Simulation summary

Zr4CdGa in I422, no. 97 / HSEsol+SOC / calculated energy gap 0.00 eV
PdSe2 in P21/c, -2% biaxial strain in the (001) plane / hybrid DFT (HSE06) / calculated energy gap 0.82 eV; vs lab value: unstrained PdSe2 (Pbca): band gap 0.4 eV (powder, resistivity)
ScZrRuPt in F-43m, no. 216, -1% biaxial strain in the (001) plane / LDA (VWN) / calculated energy gap 0.00 eV
CaSn2 in P-3m1, no. 164, +3% uniaxial strain along [11-20] / hybrid DFT (HSE06) / calculated energy gap 0.00 eV
SrCaSn2O6 in Imm2 / SCAN / calculated energy gap 2.72 eV
lucabindiite (KAs4O6Cl) / PBEsol+D3(BJ) / calculated energy gap 3.14 eV
B19 TiPt, -1% biaxial strain in the (001) plane / DFT (r2SCAN) / calculated energy gap 0.00 eV
MgZnP in C2/m / DFT (r2SCAN) / calculated energy gap 0.31 eV
Ge3C in P-4m2, no. 115 / OFR2 / calculated energy gap 0.00 eV
Sr2PdPtP2 in Pc, no. 7 / SOGGA / calculated energy gap 0.00 eV
wurtz-stannite MgCu2SiS4, +1.5% biaxial strain in the (001) plane / hybrid DFT (HSE06) / calculated energy gap 3.01 eV; vs lab value: unstrained MgCu2SiS4 (Pmn21): band gap 3.2 eV (powder, UV/Vis/NIR diffuse reflectance)
tungsten diphosphide in C2/m, no. 12, +3% uniaxial strain along [100], other dimensions held / HSEsol / calculated energy gap 0.00 eV; vs lab value: unstrained WP2 (Cmc21): band gap 0 eV (a metal, no gap)
scandium phosphide in P6_3/mmc, no. 194 / hybrid DFT (HSE06) / calculated energy gap 0.00 eV; vs lab value: ScP (Fm-3m): band gap 1.1 eV (p to d gap)
InAl2N3 in P3m1, +1.5% biaxial strain in the (10-10) plane / hybrid DFT (HSE06) / calculated energy gap 1.96 eV
CsKTe in F-43m, no. 216 / B3PW91 / calculated energy gap 3.11 eV
InGa2N3 in P3m1, +2.4% biaxial strain in the (0001) plane / hybrid DFT (HSE06) / calculated energy gap 1.48 eV